- BaMnCl5 [P4/mmm]: r²SCAN+U formation energy -1.82 eV/atom
- BaTe2 [I4/mcm]: r²SCAN volumetric mass density 5.49 g/cc, E<sub>compound</sub> − E<sub>competing</sub> phases -16 meV atom⁻¹, cohesive energy of the solid 3.62 eV/atom
- BaCuFeLaO<sub>5</sub> [Pmm2, orthorhombic]: r²SCAN+U largest atomic magnetic moment 3.81 Bohr magnetons, saturation magnetisation μ_0M_s 0.00 T, magnetic energy difference ΔE = E<sub>other</sub> − E<sub>FM</sub> (lowest-energy other order) -303 meV per magnetic atom
- CoO<sub>6</sub>Si<sub>2</sub>Zn [R3, rhombohedral]: r²SCAN+U volume 15.8 Å³ per atom
- LiBi3O4Br2 [Amm2]: r²SCAN+rVV10 volume 18.8 Å³ per atom
- O<sub>4</sub>PbZn<sub>2</sub> [Imma, orthorhombic]: r²SCAN volume 12.3 Å³ per atom
- F<sub>4</sub>KMn [P-1, triclinic]: r²SCAN+U+rVV10 computed E<sub>g</sub> (direct) 2.58 eV
- Fe<sub>3</sub>MnSe<sub>4</sub> [I-42m, tetragonal]: r²SCAN+rVV10 formation energy -0.41 eV/atom
- Br<sub>3</sub>LiMg<sub>3</sub>S<sub>2</sub> [P3m1, trigonal]: r²SCAN+rVV10 magnetic moment per atom 0.00 μ_B/atom
- O<sub>3</sub>PbTh [Pm-3m, cubic]: r²SCAN formation energy -2.53 eV/atom
- B<sub>6</sub>Mg<sub>2</sub>V [R-3m, rhombohedral]: r²SCAN magnetic moment per atom 0.00 μ_B/atom
- TlBe2F5 [P4132]: r²SCAN formation energy -3.10 eV/atom
- B<sub>2</sub>Ir<sub>2</sub>Mo [P6<sub>3</sub>/mmc, hexagonal]: r²SCAN formation energy -0.12 eV/atom
- CsPbSb [Imm2, orthorhombic]: HSE06 computed E<sub>g</sub> (direct) 0.90 eV
- LiN<sub>2</sub>P [Pna2<sub>1</sub>, orthorhombic]: r²SCAN volume 9.3 Å³ per atom; vs experiment: LiN2P (I-42d): volume = 9.31 Å³/atom (diffraction)
- AlH<sub>4</sub>Na [Cmcm, orthorhombic]: PBE volume 14.8 Å³ per atom; vs experiment: AlH4Na (I41/a): volume = 11.92 Å³/atom (diffraction)
- Ba<sub>2</sub>HfO<sub>6</sub>Sn [Fm-3m, cubic]: HSEsol volume 13.9 Å³ per atom
- GaAl3O6 [R3]: HSE06 computed E<sub>g</sub> (direct) 6.91 eV; vs experiment: GaAl3O6 (alloy, R-3c): band gap = 7.88 eV (film, XPS energy-loss onset)
- AgF<sub>4</sub>Mn [C2/m, monoclinic]: r²SCAN+U+rVV10 volumetric mass density 4.72 g/cc, E<sub>compound</sub> − E<sub>competing</sub> phases 40 meV atom⁻¹
- KSbS2 [C2/c]: r²SCAN magnetic moment per atom 0.00 μ_B/atom
- Si<sub>2</sub>Te [Cmcm, orthorhombic]: rev-vdW-DF2 computed bandgap energy 0.00 eV
- BCrO<sub>3</sub> [R-3c, rhombohedral]: PBEsol+DMFT at 600 K, paramagnetic largest DMFT instantaneous on-site magnetic moment (z component) 3.10 Bohr magnetons, maximum persistent local magnetic moment along one axis in the paramagnetic state (DMFT) 3.0 Bohr magnetons, E<sub>g</sub> (DMFT, paramagnetic) 2.7 eV
- Ti3Sn [Pm-3n]: PBE bulk elastic modulus 113 GPa
- Fe<sub>3</sub>Mn<sub>2</sub>O<sub>12</sub>Ti<sub>3</sub> [P1, triclinic]: r²SCAN+U formation energy -2.47 eV/atom